Calculated properties

According to r²SCAN+rVV10, poly(dicarbon monofluoride) (C2F) (No. 164) has a net magnetic moment μ of 0.00 Bohr magnetons per atom.
In the lab, BaLu2NiO5 (Pnma) shows a volume of 13.13 Å³/atom (diffraction). At the DFT (PBE) level, BaLu2NiO5 (No. 71) shows a volume per atom of 13.4 Å^3/atom.
According to r2SCAN meta-GGA, Mn3RhAl4 (No. 229) has a net magnetic moment μ of 1.19 Bohr magnetons per atom.
According to r2SCAN meta-GGA, Tl3ScF6 (No. 128) has a volume per atom of 18.9 Å^3/atom.
At the DFT (PBE) level, Cu2MnVCl6 (No. 148) shows a largest atomic magnetic moment of 4.30 μ_B, a net magnetization of 0.11 T and a magnetic energy difference ΔE = E_other − E_FM (lowest-energy other order) of -37.6 meV per magnetic atom.
At the r²SCAN+rVV10 level, BC8N (No. 6) shows a largest atomic magnetic moment of 0.08 μ_B, a net magnetization of 0.00 T, a magnitude of the spin polarization at the Fermi level of 23 % and a magnetic energy difference ΔE = E_other − E_FM (lowest-energy other order) of 7 meV per magnetic atom.
At the HSE06 hybrid DFT level, chalcopyrite TlCuS2 shows a computed E_gap of 0.00 eV.
At the r2SCAN meta-GGA level, CsZnAlP2 (I-4m2) shows a net magnetic moment μ of 0.00 Bohr magnetons per atom.
At the PET-OMat, harmonic (on a structure that the potential relaxed and DFT didn't) level, NiPt3O6 (Cmmm) (element: Ni) shows a wavenumber of the lowest-lying q = 0 optical phonon computed with an ML potential (negative for an unstable mode) of 121 cm^-1, a highest Γ-point phonon frequency without LO-TO splitting (machine-learning potential) of 716 cm^-1, a minimum phonon frequency over cell-doubling q-points with a machine-learned interatomic potential (negative values denote imaginary frequencies) of -36 cm^-1, a most negative phonon frequency (MLIP, 0 if no imaginary modes) of -36 cm^-1 and a highest phonon wavenumber calculated with a machine-learning force field of 754 cm^-1.
At the r²SCAN+rVV10 level, CsRbO (No. 59) shows a net magnetic moment μ of 0.00 Bohr magnetons per atom.
According to DFT (PBE), Li2HgPd2O4 (No. 12) has a net magnetic moment μ of 0.00 Bohr magnetons per atom.
In experiments on CuSeO3 (orthorhombic, Pbca), the formation enthalpy is -431.5 kJ/mol, or -0.8944 eV/atom (298 K). At the r²SCAN+rVV10 level, orthorhombic perovskite copper selenite shows an enthalpy of formation of -0.83 eV per atom.
At the r²SCAN+rVV10 level, HfTi2O6 (No. 136) shows a modulus of rigidity (G) of 112 GPa and a Young modulus of 287 GPa.
At the r2SCAN meta-GGA level, Mg2Ti2NbN5 (Pnma) shows a volume per atom of 9.9 Å^3/atom.
At the r2SCAN meta-GGA level, V5IrBe2 (No. 115) shows a net magnetic moment μ of 0.13 Bohr magnetons per atom.
At the r2SCAN meta-GGA level, Rb3Sc2CrO6 (No. 12) shows a computed E_gap of 2.54 eV.